{"compound": "tetragonal LaAlGe (lanthanum aluminum germanide)", "space_group": "I4_1md", "system": "at a pressure of 1 GPa", "method": "PBEsol", "volume [Å³ per atom]": 22.5, "measured": "LaAlGe (I41md) at ambient pressure: volume 23.23 Å³/atom (diffraction)"}
{"compound": "hexagonal HfTaN2", "space_group": "P-6m2", "method": "PBEsol", "volume [Å³ per atom]": 10.9}
{"compound": "rhombohedral CdPdF6", "space_group": "R-3", "method": "PET-OMAD-S (machine-learned potential)", "volume [Å³ per atom]": 13.7, "measured": "volume 13.40 Å³/atom (diffraction)"}
{"compound": "B2 ScCu", "method": "rVV10", "volume [Å³ per atom]": 17.4, "measured": "volume 17.26 Å³/atom (diffraction)"}
{"compound": "B1 calcium sulfide", "method": "PBE+D3(BJ)", "volume [Å³ per atom]": 22.6, "measured": "volume 23.03 Å³/atom (diffraction)"}
{"compound": "AlB2-type yttrium diboride", "system": "-1.5% (10-10) biaxial strain", "method": "PBEsol", "volume [Å³ per atom]": 11.5, "measured": "unstrained YB2 (P6/mmm): volume 11.98 Å³/atom (diffraction)"}
{"compound": "fluorite-type AuGa2", "method": "revPBE", "volume [Å³ per atom]": 20.7, "measured": "volume 18.57 Å³/atom (diffraction)"}
{"compound": "L12 YPt3", "space_group": "Pm-3m", "system": "+2% (001) biaxial strain", "method": "PBEsol", "volume [Å³ per atom]": 17.1, "measured": "unstrained YPt3 (Pm-3m): volume 16.93 Å³/atom (diffraction)"}
{"compound": "HfTaC2", "space_group": "P4/mmm", "system": "1 + 1 superlattice", "method": "PBE", "volume [Å³ per atom]": 11.8}
{"compound": "C54-titanium disilicide", "method": "MACE-MPA-0 (machine-learned potential)", "volume [Å³ per atom]": 14.0, "measured": "volume 14.14 Å³/atom (diffraction)"}
{"compound": "half-Heusler LiMgP", "space_group": "F-43m", "method": "LDA", "volume [Å³ per atom]": 17.2}
{"compound": "trigonal HfTi3Al2C2", "space_group": "P3m1", "method": "PET-OMat-S (machine-learned potential)", "volume [Å³ per atom]": 14.7}
{"compound": "cubic NaI (sodium iodide)", "space_group": "Fm-3m", "method": "PBE+D3", "volume [Å³ per atom]": 32.9, "measured": "volume 33.90 Å³/atom (diffraction)"}
{"compound": "AgGaTe2", "space_group": "I-42d", "method": "PBEsol", "volume [Å³ per atom]": 29.8, "measured": "volume 29.51 Å³/atom (diffraction)"}
{"compound": "tetragonal GaAlP2", "space_group": "P-4m2", "method": "PET-OMAD-S (machine-learned potential)", "volume [Å³ per atom]": 20.3}
{"compound": "ZrV2C3", "space_group": "I4/mmm", "method": "r2SCAN", "volume [Å³ per atom]": 10.4}
{"compound": "cubic Pd (palladium)", "space_group": "Fm-3m", "method": "PET-OMat-S (machine-learned potential)", "volume [Å³ per atom]": 15.3, "measured": "volume 14.75 Å³/atom (diffraction)"}
{"compound": "rock salt hafnium nitride", "space_group": "Fm-3m", "method": "PET-OMAD-S (machine-learned potential)", "volume [Å³ per atom]": 11.4, "measured": "volume 11.53 Å³/atom (diffraction)"}
{"compound": "shandite Ni3Sn2S2", "system": "at a pressure of 5 GPa", "method": "PBE", "volume [Å³ per atom]": 15.7, "measured": "Ni3Sn2S2 (R-3m) at ambient pressure: volume 16.25 Å³/atom (diffraction)"}
{"compound": "Cr3Si-type V3Pt", "method": "SevenNet-0 (machine-learned potential)", "volume [Å³ per atom]": 14.0, "measured": "volume 13.89 Å³/atom (diffraction)"}
{"compound": "CrW3", "space_group": "Fm-3m", "method": "PBEsol", "volume [Å³ per atom]": 14.7}
{"compound": "hexagonal ScMgGe", "space_group": "P6_3/mmc", "method": "SevenNet-l3i5 (machine-learned potential)", "volume [Å³ per atom]": 19.6}
{"compound": "alpha-boron", "space_group": "R-3m", "system": "-3% (0001) biaxial strain", "method": "PET-OMat-S (machine-learned potential)", "volume [Å³ per atom]": 6.8, "measured": "unstrained B (R-3m): volume 7.32 Å³/atom (diffraction)"}
{"compound": "tetragonal B2NP", "space_group": "P-4m2", "system": "+1.5% [001] uniaxial strain", "method": "PBE", "volume [Å³ per atom]": 8.8}
{"compound": "fcc lanthanum", "space_group": "Fm-3m", "method": "PET-OMAD-S (machine-learned potential)", "volume [Å³ per atom]": 33.8, "measured": "volume 37.13 Å³/atom (diffraction)"}
{"compound": "hexagonal La2O2S", "space_group": "P-3m1", "method": "LAK", "volume [Å³ per atom]": 20.4, "measured": "volume 19.70 Å³/atom (diffraction)"}
{"compound": "orthorhombic In3PSb2", "space_group": "Imm2", "method": "PBE", "volume [Å³ per atom]": 33.3}
{"compound": "hcp yttrium", "method": "r2SCAN", "volume [Å³ per atom]": 33.5, "measured": "volume 33.01 Å³/atom (diffraction)"}
{"compound": "InAlP2", "space_group": "P-4m2", "method": "GFN1-xTB (tight binding)", "volume [Å³ per atom]": 23.8}
{"compound": "antifluorite lithium selenide", "space_group": "Fm-3m", "method": "PET-OMAD-S+D3(BJ) (machine-learned potential)", "volume [Å³ per atom]": 16.4, "measured": "volume 18.05 Å³/atom (diffraction)"}
{"compound": "tetragonal Hf2ZrC3", "space_group": "I4/mmm", "method": "optB88-vdW", "volume [Å³ per atom]": 12.8}
{"compound": "zinc-blende AlAs", "space_group": "F-43m", "system": "-2.25% biaxial strain in the (001) plane", "method": "LDA", "volume [Å³ per atom]": 21.8, "measured": "unstrained AlAs (F-43m): volume 22.67 Å³/atom (diffraction)"}